Simulation summary

| Compound | Space group | System | Theory | Remark | Result | experimental value |
|---|---|---|---|---|---|---|
| NiSe2 | I41/amd | (001) surface, 9.7 Å film | HSE06 | - | density of states within about 0.2 eV of the Fermi energy 0.449 states/eV per atom | - |
| (110) InGaAsSb surface | P4mm | t<sub>film</sub> = 8.1 Å | HSE06 | - | WF 4.13 eV | - |
| BaGa<sub>5</sub> | - | (10-10)-cut slab, t ≈ 8 Å, outermost Ga atoms replaced with Au | WC | doubtful | density of states within about 0.2 eV of the Fermi energy 0.420 states/eV per atom | - |
| LaAgZn<sub>2</sub> | Pnma | - | PET-OMAD-S (machine-learned potential) | - | enthalpy of formation -0.31 eV/atom | - |
| Nb<sub>2</sub>Cr | I4/mmm | point defect Vac<sub>Cr</sub><sup>0</sup>, supercell size: 27 atoms | HSE06 | - | density of states within about 0.4 eV of the Fermi energy 0.702 states/eV per atom | - |
| (110) HfRhCuAl surface | F-43m | t<sub>film</sub> = 4.4 Å | PBEsol | - | density of states within about 0.2 eV of the Fermi energy 1.052 states/eV per atom | - |
| HgMnO3 | R-3 | neutral Mn interstitial, 30-atom cell | r2SCAN+rVV10 | doubtful: the moment doesn't fit the electron count, so bands are partly filled on this k-mesh | total spin magnetic moment of the cell 3.252 μ_B; maximum site-projected spin moment 4.165 μ_B | - |
| (010) InGa<sub>3</sub>N<sub>2</sub>As<sub>2</sub> surface | Cm | t<sub>film</sub> = 3.6 Å | r2SCAN | - | conduction band minimum below the vacuum level 3.34 eV | - |
| Pt2Ni3 | I4/mmm | (110) surface, 3.8 Å film | r2SCAN+rVV10 | - | calculated E<sub>gap</sub> 0.00 eV | - |
| ZrTa3Al2C2 | P3m1 | (11-20) surface, 6.2 Å film | PBEsol | - | surface energy per unit area 2.82 J m⁻² | - |
| GeCu<sub>2</sub>O<sub>4</sub> | Fddd | - | PBEsol | not the ground state | density of states within about 0.4 eV of the Fermi energy 0.318 states/eV per atom; DOS spin polarization near E<sub>F</sub> -1.29 %; maximum site-projected spin moment 0.492 μ_B | GeCu2O4 (I41/amd): ordered moment = 0.89 μB (for Cu, roughly, at 2 K, by neutron diffraction, on a powder) |
| pyrite-type GeN<sub>2</sub> | Pa-3 | point defect W<sub>Ge</sub>, on 1 of 8 sublattice sites | r2SCAN | - | calculated widest DOS gap near the Fermi level E<sub>F</sub> 0.431 eV; calculated HOMO-LUMO energy gap ΔE<sub>HL</sub> 0.431 eV | - |
| Ba<sub>4</sub>SeTe<sub>3</sub> | Cmmm | point defect Vac<sub>Te</sub><sup>0</sup> (site 2 of 2), supercell size: 32 atoms | vdW-DF2 | - | total spin magnetic moment of the cell 0.000 μ_B; maximum site-projected spin moment 0.000 μ_B | - |
| HfTi<sub>2</sub>ZrO | P4/mmm | - | LAK | - | density of states within about 0.4 eV of the Fermi energy 0.752 states/eV per atom | - |
| TaAgS<sub>2</sub> | P6<sub>3</sub>/mmc | point defect Vac<sub>Ta</sub><sup>0</sup>, 32-atom supercell, referenced to the pure elements | PET-OMat-S (machine-learned potential) | - | formation energy 4.16 eV | - |
| La6In2CO | Fm-3m | N substituting for C, 1 in 4 | PBEsol | - | density of states within about 0.4 eV of the Fermi energy 0.589 states/eV per atom | - |
| Ta3MoIr8Co4 | Cm | - | r2SCAN | - | volume per atom 13.8 Å³/atom | - |
| RaSr<sub>3</sub>S<sub>4</sub> | Cmmm | - | HSE06 | - | calculated widest DOS gap near the Fermi level E<sub>F</sub> 3.325 eV; calculated HOMO-LUMO energy gap ΔE<sub>HL</sub> 3.325 eV | - |
| (10-10) Y<sub>2</sub>PdAs<sub>2</sub> surface | P6<sub>3</sub>mc | t<sub>film</sub> = 11.0 Å | HSE06 | doubtful: it includes the strain energy of another functional's geometry | surface energy per unit area 1.59 J m⁻² | - |
| (10-10) ScHfP<sub>2</sub> surface | R-3m | t<sub>film</sub> = 5.3 Å | MS0 | - | WF 4.18 eV | - |
| Mg3Y2Cu | P63/mmc | (10-10) surface, 15.2 Å film | HSE06 | - | WF 3.32 eV | - |
| Ga<sub>4</sub>NP<sub>2</sub>As | Pmm2 | point defect P<sub>N</sub><sup>0</sup>, supercell size: 32 atoms | r2SCAN | - | average outward movement of the atoms coordinating the defect site 0.276 Å; largest host-atom relaxation distance 0.304 Å | - |
| Mg<sub>2</sub>ZrTiO<sub>6</sub> | P2<sub>1</sub>/c | - | HSE06 | - | direction-averaged hole mass m<sub>h</sub> (harmonic mean) 0.791 mₑ | - |
| ZrPdSi | Pnma | Ge substituting for Si, 1 in 8 | HSE06 | - | calculated HOMO-LUMO energy gap ΔE<sub>HL</sub> 0.000 eV | - |
| HfGe2 | Cmcm | (100) surface, 5.7 Å film | r2SCAN | - | mean NN distance 2.643 Å; minimum nearest-neighbour distance 2.434 Å | - |
| CdInSbSe | R3m | point defect Ga<sub>Cd</sub>, on 1 of 7 sublattice sites | r2SCAN | doubtful | substitution energy E<sub>sub</sub> 1.03 eV | - |
| Sr<sub>6</sub>ZrO<sub>8</sub> | Fm-3m | - | r2SCAN | - | polycrystalline longitudinal sound velocity 6.031 km s⁻¹; transverse acoustic velocity v<sub>T</sub> in polycrystalline form 3.532 km s⁻¹; Θ<sub>D</sub> (elastic) 449.1 K | - |
| MgSiO<sub>3</sub> ilmenite | - | point defect Fe<sub>Si</sub>, on 1 of 14 sublattice sites | r2SCAN | doubtful | total spin magnetic moment of the cell 4 μ_B; maximum site-projected spin moment 3.356 μ_B | - |
| BiSbS<sub>4</sub> | Cm | - | r2SCAN+D3(BJ) | - | energy of mixing ΔE<sub>mix</sub> (reference states: BiS<sub>2</sub> and SbS<sub>2</sub>, both in space group C2/m) 3.890 meV/atom | - |
| SrMg<sub>6</sub>Al<sub>2</sub> | P4/mmm | - | PBEsol | - | density of states within about 0.4 eV of the Fermi energy 0.422 states/eV per atom | - |
| (110) ScTiCo<sub>2</sub> surface | P4/mmm | t<sub>film</sub> = 4.2 Å | PBEsol | - | surface energy per unit area 1.82 J m⁻² | - |
| Pd<sub>2</sub>Ge<sub>2</sub>SeS | P2<sub>1</sub> | - | AM05 | doubtful: it includes the strain energy of another functional's geometry | energy of mixing ΔE<sub>mix</sub> (reference states: PdGeS and PdGeSe, both in space group Pca21) 9.375 meV/atom | - |